Crystal; Symmetry; Case; Functional; Remark; Result; lab value
β-SnSe; Cmcm; -; rev-vdW-DF2; -; "lattice constant a 4.264 Å; lattice constant b 11.76 Å; lattice constant c 4.275 Å; density 6.126 g/cm³; mean distance to the nearest neighbour 2.741 Å"; SnSe (Pnma): density = 6.18 g/cm³ (theoretical (fully dense) density)
rock-salt SrS; Fm-3m; -; GGA-PBEsol; -; "lattice constant a 5.976 Å; density 3.724 g/cm³; mean distance to the nearest neighbour 2.988 Å"; a = 6.02 Å (298 K), density = 3.7 g/cm³ (NaCl type)
Ba3 Hf2 O9 Zr1; P4/mmm; -3% uniaxial strain along [001]; LDA; -; "lattice constant a 4.153 Å; lattice constant c 12.01 Å; density 8.047 g/cm³; mean distance to the nearest neighbour 2.206 Å; shortest distance from O to its first shell of neighbours 1.994 Å; longest distance from O to its first shell of neighbours 2.076 Å"; -
TaNbV2O10; Pm; -; GGA-PBE; -; "lattice constant a 5.505 Å; lattice constant b 3.453 Å; lattice constant c 11.87 Å; density 3.943 g/cm³; mean distance to the nearest neighbour 1.788 Å; β of the conventional cell 90.05 °"; -
Sc1 Ta1 V4; F-43m; -; GGA-PBE; -; "lattice constant a 7.249 Å; density 7.492 g/cm³; mean distance to the nearest neighbour 2.706 Å"; -
TaNb3N4; R-3m; at 2 GPa; GGA-PBE; -; "lattice constant a 3.123 Å; lattice constant c 30.47 Å; density 9.978 g/cm³; mean distance to the nearest neighbour 2.196 Å; shortest distance from N to its first shell of neighbours 2.185 Å; longest distance from N to its first shell of neighbours 2.231 Å"; -
BaAg2TiSe4; I222; -3% biaxial strain in the (010) plane; GGA-PBEsol; -; "lattice constant a 6.416 Å; lattice constant b 7.790 Å; lattice constant c 8.135 Å; density 5.856 g/cm³; mean distance to the nearest neighbour 2.539 Å; shortest distance from Se to its first shell of neighbours 2.395 Å"; -
cubic double perovskite Sr2GaTaO6; -; -; GGA-PBEsol; -; "lattice constant a 7.887 Å; density 7.065 g/cm³; mean distance to the nearest neighbour 2.134 Å; shortest distance from Ta to its first shell of neighbours 1.974 Å; longest distance from Ta to its first shell of neighbours 1.974 Å"; -
rock-salt CsBr; Fm-3m; at 3 GPa; GGA-PBEsol; -; "lattice constant a 6.824 Å; density 4.447 g/cm³; mean distance to the nearest neighbour 3.412 Å; shortest distance from Cs to its first shell of neighbours 3.412 Å; longest distance from Cs to its first shell of neighbours 3.412 Å; change in volume -14.54 %"; "CsBr (CsCl type, Pm-3m) at ambient pressure: density = 4.44 g/cm³ (293 K); CsBr (β, rock-salt, Fm-3m) at ambient pressure: a = 7.23 Å"
C1 Ge1 Sn1 Ti1; Pmm2; -; GGA-PBE; -; "lattice constant a 3.458 Å; lattice constant b 3.488 Å; lattice constant c 6.530 Å; density 5.296 g/cm³; mean distance to the nearest neighbour 2.224 Å; shortest distance from C to its first shell of neighbours 2.023 Å"; -
rutile-type IrO2; -; -1% uniaxial strain along [001]; GGA-PBE; -; "lattice constant a 4.556 Å; lattice constant c 3.159 Å; density 11.36 g/cm³; mean distance to the nearest neighbour 1.982 Å; shortest distance from O to its first shell of neighbours 1.982 Å; longest distance from O to its first shell of neighbours 2.008 Å"; unstrained IrO2 (tetragonal, P42/mnm): a = 4.498, c = 3.154 Å, density = 11.7 g/cm³ (298 K)
C2 Si1 Ti1; Cm; +1.6% biaxial strain in the (001) plane; GGA-PBE; -; "lattice constant a 37.45 Å; lattice constant b 3.260 Å; lattice constant c 5.541 Å; density 3.438 g/cm³; mean distance to the nearest neighbour 1.944 Å; shortest distance from C to its first shell of neighbours 1.879 Å"; -
Hf1 Mo2 Si2 Zr1; Pmc21; +0.8% biaxial strain in the (001) plane; r²SCAN; -; "lattice constant a 3.533 Å; lattice constant b 8.262 Å; lattice constant c 6.910 Å; density 8.526 g/cm³; mean distance to the nearest neighbour 2.597 Å; shortest distance from Mo to its first shell of neighbours 2.524 Å"; -
Co2 Ni1 Si6; Immm; -; GGA-PBE; -; "lattice constant a 3.800 Å; lattice constant b 5.374 Å; lattice constant c 11.39 Å; density 4.929 g/cm³; mean distance to the nearest neighbour 2.317 Å; shortest distance from Ni to its first shell of neighbours 2.337 Å"; -
C4 Ge1 Si4 Sn1; Imm2; -; GGA-PBE; -; "lattice constant a 3.122 Å; lattice constant b 18.04 Å; lattice constant c 4.652 Å; density 4.458 g/cm³; mean distance to the nearest neighbour 1.991 Å; shortest distance from C to its first shell of neighbours 1.878 Å"; -
Eu3 Ge2 Pb3 Rh9; P-62m; -; PBE+U; -; "lattice constant a 10.06 Å; lattice constant c 3.663 Å"; -
Hf1 O4 Zr1; Pmmn; -0.5% uniaxial strain along [100]; GGA-PBE; -; "lattice constant a 3.587 Å; lattice constant b 3.617 Å; lattice constant c 10.51 Å; density 8.125 g/cm³; mean distance to the nearest neighbour 2.069 Å; shortest distance from Hf to its first shell of neighbours 2.062 Å"; -
Mg1 O3 Zn2; P3m1; -; GGA-PBEsol; -; "lattice constant a 3.231 Å; lattice constant c 7.867 Å; density 4.742 g/cm³; mean distance to the nearest neighbour 1.970 Å; shortest distance from Mg to its first shell of neighbours 1.964 Å; longest distance from Mg to its first shell of neighbours 1.977 Å"; -
Hg7Se2Te5; R3m; -; GGA-PBE; -; "lattice constant a 4.634 Å; lattice constant c 79.32 Å; density 7.429 g/cm³; mean distance to the nearest neighbour 2.808 Å"; -
Ge1 Mn1 O6 Sr2; P-3m1; -; GGA-PBEsol; not the ground state; "lattice constant a 5.437 Å; lattice constant c 4.829 Å; density 5.357 g/cm³; mean distance to the nearest neighbour 2.062 Å; shortest distance from Mn to its first shell of neighbours 1.895 Å; longest distance from Mn to its first shell of neighbours 1.895 Å"; -
S3 Sb2; C2/m; -3% uniaxial strain along [100]; PBE+D3(BJ); -; "lattice constant a 13.59 Å; lattice constant b 3.813 Å; lattice constant c 9.187 Å; density 4.772 g/cm³; mean distance to the nearest neighbour 2.510 Å; shortest distance from S to its first shell of neighbours 2.483 Å"; unstrained S3 Sb2 (Pnma): density = 4.6 g/cm³ (293 K)
Al1 Ga1 O3; Pmn21; -; GGA-PBEsol; -; "lattice constant a 3.060 Å; lattice constant b 4.690 Å; lattice constant c 9.870 Å; density 3.393 g/cm³; mean distance to the nearest neighbour 1.743 Å; shortest distance from Al to its first shell of neighbours 1.682 Å"; -
Ba1 O18 W6; P6mm; -3% biaxial strain in the (0001) plane; GGA-PBEsol; -; "lattice constant a 7.194 Å; lattice constant c 7.646 Å; density 7.407 g/cm³; mean distance to the nearest neighbour 1.925 Å; shortest distance from O to its first shell of neighbours 1.875 Å; longest distance from O to its first shell of neighbours 1.923 Å"; -
bütschliite K2CaC2O6; -; -; GGA-PBEsol; -; "lattice constant a 5.377 Å; lattice constant c 18.00 Å; density 2.635 g/cm³; mean distance to the nearest neighbour 1.665 Å; shortest distance from O to its first shell of neighbours 1.296 Å; longest distance from O to its first shell of neighbours 1.296 Å"; a = 5.38, c = 18.12 Å (X-ray diffraction), density = 2.61 g/cm³ (buetschliite)
S1 Se3 W2; Cm; +3% biaxial strain in the (100) plane; PBE+D3(BJ); -; "lattice constant a 12.57 Å; lattice constant b 3.350 Å; lattice constant c 5.799 Å; density 8.756 g/cm³; mean distance to the nearest neighbour 2.489 Å; shortest distance from Se to its first shell of neighbours 2.549 Å"; -
Ba1 Hf1 O6 Sn1 Sr1; P42/mmc; -1.5% biaxial strain in the (001) plane; GGA-PBEsol; -; "lattice constant a 5.716 Å; lattice constant c 8.325 Å; density 7.546 g/cm³; mean distance to the nearest neighbour 2.200 Å; shortest distance from Hf to its first shell of neighbours 2.023 Å; longest distance from Hf to its first shell of neighbours 2.081 Å"; -
SrCu4As2; R-3m; -2% biaxial strain in the (0001) plane; r²SCAN; -; "lattice constant a 4.078 Å; lattice constant c 23.94 Å; density 7.104 g/cm³; mean distance to the nearest neighbour 2.523 Å; shortest distance from As to its first shell of neighbours 2.411 Å; longest distance from As to its first shell of neighbours 3.121 Å"; unstrained SrCu4As2 (R-3m): a = 4.203, c = 23.452 Å (diffraction)
ZrGeSiO6; P2; -; GGA-PBE; -; "lattice constant a 5.359 Å; lattice constant b 6.167 Å; lattice constant c 5.690 Å; density 2.856 g/cm³; mean distance to the nearest neighbour 1.708 Å; β of the conventional cell 117.1 °"; -
La1 Mn1 Si1; P4/nmm; spins ferromagnetic; GGA-PBEsol; -; "lattice constant a 3.978 Å; lattice constant c 7.500 Å; density 6.209 g/cm³; mean distance to the nearest neighbour 2.599 Å"; La1 Mn1 Si1 (P4/nmm): a = 4.181 Å
Mn1 P1 S3; C2/m; +1% biaxial strain in the (001) plane; rev-vdW-DF2; -; "lattice constant a 6.054 Å; lattice constant b 10.50 Å; lattice constant c 6.676 Å; density 2.987 g/cm³; mean distance to the nearest neighbour 2.156 Å; shortest distance from P to its first shell of neighbours 2.049 Å"; Mn1 P1 S3 (monoclinic layered, C2/m): a = 6.077, b = 10.55, c = 6.805 Å (powder XRD, on the paper's own axes)
Ca3 H2 I4; I4/mmm; at 6 GPa; r²SCAN; -; "lattice constant a 8.352 Å; lattice constant c 7.929 Å; density 3.782 g/cm³; mean distance to the nearest neighbour 2.529 Å; shortest distance from I to its first shell of neighbours 2.954 Å; longest distance from I to its first shell of neighbours 3.019 Å"; -
Mo1 Se2 Te2 W1; P3m1; -; rev-vdW-DF2; -; "lattice constant a 3.418 Å; lattice constant c 13.59 Å; density 8.369 g/cm³; mean distance to the nearest neighbour 2.613 Å; shortest distance from W to its first shell of neighbours 2.562 Å; longest distance from W to its first shell of neighbours 2.726 Å"; -